Simulation summary

crystal, space group, case, experiment, theory, remark, result
HfTi₂VO₈, Pm, -, -, r2SCAN+D3(BJ)-ATM, -, largest atomic spin magnetic moment 0.783 μB
RhCo, P6̄m2, "+2.4% biaxial strain in (101̄0), no Poisson relaxation", -, GGA-PBEsol, -, magnetic moment per atom 1.25 μB/atom
CSi₇, Amm2, -, -, Tersoff (force field), -, average volume per atom 17.2 A^3/atom
scheelite-type yttrium chromate(V), -, (001) in-plane biaxial strain of -1%, -, GGA-PBE, -, magnetic moment per atom 0.17 μB/atom
NbSi2C2Sn, Imm2, at 3 GPa, -, r2SCAN meta-GGA, -, D_calc 5.571 g/cc; mean nearest-neighbour (NN) spacing 2.041 angstrom; Nb-site bond length averaged over the 2 nearest neighbours 2.689 angstrom
Ni6Al7In2, R3, +2.4% uniaxial strain along [1-100], -, GGA-PBE, -, strain averaged over the two transverse directions -0.554 %
H2CdO2, Cm, +1% uniaxial strain along [100], "H2CdO2 (P-3m1): band gap 4.45 eV (nanostructure, 40 nm, optical absorption)", HSE06@PBE, -, theoretical E_gap 3.23 eV
gamma-pearl ash, -, -, -, r2SCAN meta-GGA, -, d_min(K–any atom) 2.622 angstrom
ZrSi2O6, C222, +3% biaxial strain in the (001) plane, -, GGA-PBE, -, cell length a 5.367 angstrom; length of lattice vector b 10.27 angstrom; c-axis length 5.804 angstrom; D_calc 2.526 g/cc; mean nearest-neighbour (NN) spacing 1.675 angstrom; shortest O–X distance (X in the first shell) 1.638 angstrom
CoGeO3, C2/c, spins ferromagnetic, "CoGeO3 (C2/c): ordered moment 2.86 μB (single crystal, for Co, 3 K, single-crystal neutron diffraction)", PBE0, -, largest atomic spin magnetic moment 2.732 μB
Ga2B3N3P2, Cm, -, -, GGA-PBEsol, -, hole conductivity effective mass (directional harmonic mean) 0.363 mₑ
titanium monoarsenide (TiAs), P6₃/mmc, -, -, LDA+SOC, -, N(E) within ~0.2 eV of E_F 0.476 states/eV per atom
Sr₂CoVO₆, P4/mmm, external pressure of 16 GPa, -, GGA-PBEsol, -, average volume per atom 10.1 A^3/atom
elpasolite Cs2NaLaCl6, Fm-3m, -, -, DFT-LDA, -, mean high-frequency relative permittivity 2.834; direction-averaged n(0) 1.683; birefringence Δn (n_e − n_o) 0.000
AgInB2C2, P-3m1, -, -, GGA-PBE, doubtful: it includes the strain energy of another functional's geometry, ΔH_f 0.38 eV/atom
cubic double perovskite Sr2CdWO6, Fm-3m, -, -, r2SCAN+D3(BJ)-ATM, doubtful: it includes the strain energy of another functional's geometry, ΔH_f -2.60 eV/atom